## hexagonal AuSn (P6/mmm), constrained to the CuSn lattice
HSE results
calculated band gap: 0.00 eV
measured: unstrained AuSn (B8_1, P63/mmc): band gap = 0 eV (a metal, no gap)

## IrIn2 (Fm-3m)
N12-SX results
calculated band gap: 0.00 eV

## orthorhombic In2Al2As3Bi (Pmm2)
HSE results
calculated band gap: 0.24 eV

## trigonal Sn3SeS5 (P3m1), biaxially strained by +0.75% in the (0001) plane
GW (G₀W₀@HSE06) results
calculated band gap: 2.02 eV

## trigonal In2GaN3 (P-3m1), uniaxial strain ε = -1.5% along [0001]
HSE results
calculated band gap: 1.53 eV

## cubic CaF2 (Fm-3m), uniaxial strain ε = -2.25% along [111]
evGW0@r²SCAN results
calculated band gap: 11.30 eV
measured: unstrained CaF2 (Fm-3m): optical gap = 11.2 eV (VUV reflectance)

## tetragonal Ag2ZnSiTe4 (I-4), constrained to the Ag2ZnTiTe4 lattice
HSE results
calculated band gap: 1.47 eV

## SnSi3 (Cmcm)
MS2 results
calculated band gap: 0.63 eV

## trigonal BiSBr (P3m1)
r²SCAN+D3(BJ) results
calculated band gap: 1.97 eV
measured: BiSBr (Pnma): band gap = 1.95 eV (experimental value quoted from Springer Materials)

## scheelite-type YVO4
N12-SX results
calculated band gap: 4.41 eV
measured: YVO4 (I41/amd): band gap = 3.7 eV (host lattice of activated phosphor)

## monoclinic BaSrLa2Se6 (Cm)
HSE12+SOC results
calculated band gap: 3.36 eV

## trigonal MgZn2O3 (P3m1)
SCAN+rVV10 results
calculated band gap: 1.68 eV
measured: MgZn2O3 (alloy, P63mc): band gap = 3.99 eV (film, optical transmission)